At the DFT-PBEsol level, Li2H [P-3m1] shows an electron-phonon resistivity at 300 K of 15.4 μΩ-cm.

According to DFT (r2SCAN), MoAl$_{3}$ [No. 71] has a maximum on-site magnetic moment of 0.52 Bohr magnetons, a saturation magnetization of 0.00 T, an absolute value of the spin polarization at E$_{F}$ of 0.0 % and an energy of the lowest non-ferromagnetic order relative to the ferromagnetic state of -14 meV per magnetic atom.

At the r2SCAN+rVV10 level, cesium tetrachlorogallate (CsGaCl$_{4}$) [No. 88] shows a formation energy per atom of -1.82 eV per atom.

According to DFT (r2SCAN), TaSbO4 [P-1] has a volume of 13.9 Å3/atom. In experiments on TaSbO4 (Pnna), the volume is 13.37 Å³/atom (diffraction).

At the DFT (r2SCAN) level, LiCa$_{2}$SiN$_{3}$ [No. 12] (remark: without LO-TO splitting) shows a highest phonon wavenumber at q = 0 (without LO–TO splitting) of 889 cm^-1.

At the DFT (r2SCAN) level, Ni5O2(OH)6 [Im-3m] shows a formation energy per atom of -0.99 eV per atom.

According to r2SCAN+rVV10, LiMnSb [No. 216] has a volumetric mass density of 4.60 g cm⁻³ and a cohesive energy of the solid of 3.06 eV per atom.

According to r2SCAN, of the electrons alone, at long wavelengths, rock-salt boron nitride has a refractive index of 2.837 and a birefringence Δn of 0.000. As measured, BN (hexagonal layered (hBN), P63/mmc) has a size of the birefringence of 0.9 (single crystal, at 250 nm, optically negative, imaging spectroscopic ellipsometry). As measured, BN (phase not stated) has a refractive index of 2.0727 (at 1.22364e+06 nm, at 245 GHz).